When Na2Zn3(SeO3)4 (C2/c) is measured, the volume is 14.16 Å³/atom (293 K, diffraction). monoclinic Na$_2$Zn$_3$(SeO$_3$)$_4$ in C2/c was studied in SCAN, where its volume equals 14.0 Å³/atom. When BaI2 (Pnma) is measured, the volume is 42.18 Å³/atom (diffraction). Within DFT-r2SCAN, orthorhombic BaI$_2$ is found to have a volume of 43.2 Å³/atom. hexagonal Mo$_5$Ge$_3$ in P6$_3$/mcm was studied in PET-OMATPES (a learned potential that was trained on r2SCAN), at its own relaxed structure and not DFT's, where its volume equals 15.2 Å³/atom. In the lab, MgI2 (P-3m1) shows a volume of 34.18 Å³/atom (150 K, diffraction). CdI2-type MgI2 in P-3m1 was studied in revTPSS (remark: it relaxed far from the starting structure), where its volume equals 43.8 Å³/atom. Experimentally, NdGaO3 (Pnma) has a volume of 11.44 Å³/atom (diffraction). orthorhombic perovskite NdGaO$_3$ was studied in optB86b-vdW, where its volume equals 11.7 Å³/atom. In experiments on LaFeO3 (Pnma), the volume is 12.14 Å³/atom (275 K, diffraction). Within PBE+D3, orthorhombic LaFeO$_3$ is found to have a volume of 12.2 Å³/atom. Within DFT-HSE06, 1T-ZrS$_2$ is found to have a volume of 25.6 Å³/atom. tetragonal K$_3$NaSn$_3$Se$_8$ in P4/nbm was studied in LAK, where its volume equals 31.8 Å³/atom. Within SCAN, gamma-Ag$_2$WO$_4$ is found to have a volume of 14.4 Å³/atom. When GdPd3 (Pm-3m) is measured, the volume is 16.98 Å³/atom (diffraction). cubic GdPd$_3$ in Pm$\bar{3}$m was studied in DFT (LDA), where its volume equals 16.4 Å³/atom. In the lab, Ni2TiSn (Fm-3m) shows a volume of 14.11 Å³/atom (diffraction). Within DFT-PBE, Ni2TiSn in Fm-3m is found to have a volume of 14.4 Å³/atom. Experiment gives MnCO3 (R-3c) a volume of 10.32 Å³/atom (diffraction). calcite-type manganese(II) carbonate was studied in DFT-PBE, where its volume equals 10.6 Å³/atom.